Computed values

We ran PBEsol on SrHOI (P63mc, hexagonal) ((0001) in-plane biaxial strain of -3%, no out-of-plane cell relaxation) and found that its lowest zone-centre optic mode frequency (negative when imaginary) is 30.74 cm-1, its average high-frequency dielectric constant is 3.777, its n∞ (orientational average) is 1.943 and its Δn (ne − no) is -0.028.
When niobium (Fddd, orthorhombic) (+0.75% (010) biaxial strain) is calculated with LDA, the volume per atom is 17.5 Å³ per atom. In experiments on unstrained Nb (Im-3m), the volume is 18.07 Å³/atom (diffraction).
When CdGa4P4S (R3m, rhombohedral) is calculated with PET-MAD-S 1.6 (machine-learned potential), the GH is 42.06 GPa, the Hill Young's modulus EH is 106.0 GPa, the second-order elastic constant C11 is 136.2 GPa, the second-order elastic constant C12 is 43.11 GPa, the second-order elastic constant C13 is 36.62 GPa and the second-order elastic constant C33 is 159.4 GPa.
When francium potassium yttrium chloride (Fr2KYCl6) (Fm-3m, cubic) is calculated with MS1, the volume per atom is 36.4 Å³ per atom.